First-principles data

- orthorhombic Ga4NSb3 in Pmm2, no. 25: PET-MAD-S 1.6 (machine-learned potential) (remark: without LO-TO splitting) highest phonon wavenumber at q = 0 (without LO–TO splitting) 543 cm^-1
- 1T-tin diselenide, uniaxial strain ∥ [11-20]: +3%: r²SCAN+D3(BJ) lowest zone-center optical phonon frequency (negative if imaginary) 121.6 cm^-1, lattice thermal conductivity at 300 K, averaged over x, y and z 6.028 W m-1 K-1, lattice thermal conductivity κ⊥ (normal to c) at 300 K 8.341 W m-1 K-1, Tr(κL)/3 at 300 K with zero isotopic mass variance 6.127 W m-1 K-1; vs measured: unstrained SnSe2 (P-3m1): thermal conductivity = 6.9 W/(m K) (single crystal, in the basal plane, 300 K, laser flash)
- tetragonal Cu2ZnTiS4 in I-42m, no. 121: AM05 (remark: doubtful) hole conductivity effective mass (directional harmonic mean) 2.423 m_e
- NaLa2RuO6 in C2/m: HSEsol (remark: not the ground state) lowest zone-center optical phonon frequency (negative if imaginary) 87.51 cm^-1
- Rb3Bi3Te2SSe3 in Cm: DFT-LDA (remark: doubtful: it includes the strain energy of another functional's geometry) formation energy from the elements -0.7 eV atom⁻¹
- orthorhombic Cu2SnSiO6 in Pmm2, no. 25: rVV10 (remark: not the ground state) lowest zone-center optical phonon frequency (negative if imaginary) 32.22 cm^-1
- cubic VCu3 in Fm-3m, no. 225: AM05 volume per atom 12 Å³ per atom
- monoclinic ZrMoSe4 in C2/m, no. 12: HSE06 hybrid DFT density of states N(E) averaged over approximately EF ± 0.2 eV 0.148 states/eV per atom, spin polarization around the Fermi energy 86.92 %, max. atomic spin moment ms 1.862 Bohr magnetons
- rhombohedral La4Ti3O12 in R-3, no. 148, +2.25% (0001) biaxial strain: DFT (PBEsol) strain energy 12.64 meV atom⁻¹, mean in-plane stress (negative in compression) 7.310 GPa
- hexagonal AgF2H in P6_3/mmc, no. 194: PET-MAD-S 1.6 (machine-learned potential) Voigt–Reuss–Hill shear modulus 3.23 GPa, Young's modulus E in the Hill approximation 9.46 GPa, C11 46.36 GPa, C12 40.20 GPa, C13 52.93 GPa, C33 88.78 GPa
- monoclinic InGaAl4N6 in Cm, no. 8: DFT (PBEsol) lowest zone-center optical phonon frequency (negative if imaginary) 111.0 cm^-1, mean high-frequency relative permittivity 5.256, directionally averaged long-wavelength refractive index 2.293
- NiAs-type aluminum phosphide in P6_3/mmc, no. 194, 2 GPa: HSE06 hybrid DFT (remark: without LO-TO splitting) highest phonon wavenumber at q = 0 (without LO–TO splitting) 471 cm^-1
- monoclinic Ca4TaSbN6 in C2, no. 5: HSEsol+SOC bulk elastic modulus 123 GPa
- B19 VPt: OFR2 density of states N(E) averaged over approximately EF ± 0.2 eV 0.969 states/eV per atom, mean Fermi speed 3.297 10⁵ m/s
- L11 PtCu in R-3m, no. 166: BEEF-vdW in-plane ρ0 × λ (⊥ c) 6.953 10⁻¹⁶ Ω m², ρ0λ along c 15.51 10⁻¹⁶ Ω m²
- Sc2TaAsO8 in Cmmm: r2SCAN meta-GGA formation energy from the elements -2.9 eV atom⁻¹